Computed values

formula	symmetry	case	measured	theory	remark	result
B1 TiC	-	9 GPa	TiC (Fm-3m) at ambient pressure: volume = 10.13 Å³/atom (diffraction)	DFT (PBE)	-	volume 9.9 Å³ per atom
HfCr4C5	R-3m	-	-	PET-OMat-S (machine-learned potential)	-	elastic constant C44 159.2 GPa
orthorhombic Ba₃Ti₂SnO₉ (barium titanium tin oxide)	Pmm2, no. 25	-	-	rigid-ion Morse (force field)	doubtful	shear modulus (Hill average) 90.78 GPa; Young's modulus (Hill average) 228.9 GPa; Poisson's ratio (Hill average) 0.261; longitudinal speed of sound in a polycrystal 6.598 km/s; transverse speed of sound in a polycrystal 3.754 km/s; elastic Debye temperature 525.1 K
Pb2AlNbO6	P4/mmm	-	-	HSE06@PBE	-	theoretical band gap 2.48 eV